Computed values

## BiCa₂I in P3m1
PBEsol results
remark: doubtful
hole mass (harmonic mean over directions): 0.686 m_e

## C2H12Tl2N2 in P21/c
PBEsol+D3(BJ) results
remark: doubtful: it includes the strain energy of another functional's geometry
energy of formation: 0.03 eV per atom

## Al₃RuHf₂ in P6₃/mmc
AM05 results
density of states within about 0.4 eV of the Fermi level: 0.757 states/eV per atom

## Sn₃Si₃N₈ in C2
LDA results
remark: doubtful
hole mass (harmonic mean over directions): 1.484 m_e

## Ti₂ZrSe₆ in C2/m, under biaxial strain of -1% in the (001) plane
r2SCAN+D3(BJ) results
lattice constant a: 16.06 Å
lattice constant b: 3.595 Å
lattice constant c: 7.646 Å
density: 5.174 g/cm³
mean distance to the nearest neighbour: 2.564 Å
shortest distance from Se to its first shell of neighbours: 2.531 Å

## Ag₄Au₂PtNi in Pm, under biaxial strain of +3% in the (001) plane
CHGNet 0.3.0 (machine-learned potential) results
energy relative to the unstrained cell: 10.64 meV/atom
mean in-plane stress, positive in tension: 2.946 GPa

## TiY₃N in Pm-3m
PBEsol+SOC results
remark: doubtful: the run may have ended in a false, metastable or unconverged electronic or spin state
net moment: 0.00 μB per atom

## PtTiSi₂ in Pmmm, uniaxial [010] strain of -1%
LDA results
density of states within about 0.2 eV of the Fermi level: 0.551 states/eV per atom
mean Fermi velocity: 4.667 10⁵ m/s

## HfKTe₂ in R3m
LDA results
volume: 28.6 Å³ per atom

## Al₄Ga₄P₅As₃ in Pmm2, at 4 GPa
PBEsol results
median energy of the optical transitions: 4.434 eV

## ZnHgCaSi₂ in I-4m2
r2SCAN results
density: 6.069 g/cm³
mean distance to the nearest neighbour: 2.632 Å
lattice constant a: 4.392 Å
lattice constant c: 10.28 Å
mean distance from the Hg site to its 4 nearest neighbours: 2.612 Å

## Ga₃PtY₄ in Imm2
r2SCAN results
lattice constant a: 3.965 Å
lattice constant b: 4.340 Å
lattice constant c: 21.80 Å
density: 6.728 g/cm³
mean distance to the nearest neighbour: 2.838 Å
shortest distance from Pt to its first shell of neighbours: 2.781 Å

## Sb₄SSeTe₄, two-dimensional structure, uniaxial strain of -1% parallel to the shortest primitive vector
revTPSS results
remark: doubtful
ionization potential: 4.94 eV

## GaBSbAs in Pmm2
PET-MAD-S 1.6 (machine-learned potential) results
energy of formation: 0.08 eV per atom

## Al₂NP in Pmn2₁
PET-OMAD-S (machine-learned potential) results
energy of formation: -0.78 eV per atom

## CoIr₂Ta in Ama2
rMS-RPBEl results
density of states within about 0.2 eV of the Fermi level: 0.516 states/eV per atom

## Ag₃Pt₆Ru in P3m1
TM results
remark: doubtful: it includes the strain energy of another functional's geometry
energy of formation: 0.04 eV per atom

## chalcopyrite AlCuS₂ in I-42d, under biaxial strain of +1% in the (110) plane
HSE06 results
calculated band gap: 3.13 eV
observed: unstrained AlCuS2 (chalcopyrite, I-42d): band gap = 3.49 eV

## monoclinic Cu2GeS3 in Cc
vdW-DF-C09 results
remark: doubtful: it includes the strain energy of another functional's geometry
energy of formation: -0.48 eV per atom
observed: formation enthalpy = -226 kJ/mol (298 K, EMF)

## Pt₂ZrS₆ in C2/m
B3PW91 results
calculated band gap: 2.07 eV

## alpha-tetrathiafulvalene (C6H4S4) in P21/c, at 6 GPa
DD-r2SCANH results
calculated smallest direct gap: 2.059 eV

## C₂H₃AgClN in P2₁/m
LDA results
calculated band gap: 3.18 eV

## RuIr₅Ta₂Si₄ in I4/mmm
r2SCAN results
density of states within about 0.4 eV of the Fermi level: 0.432 states/eV per atom

## Co₂B in I4/mcm, under biaxial strain of +2.4% in the (001) plane
LDA results
net moment: 0.50 μB per atom
observed: unstrained Co2B (I4/mcm): saturation moment per atom = 0.5222 μB (single crystal, easy-axis spontaneous magnetization from Arrott-Belov plots)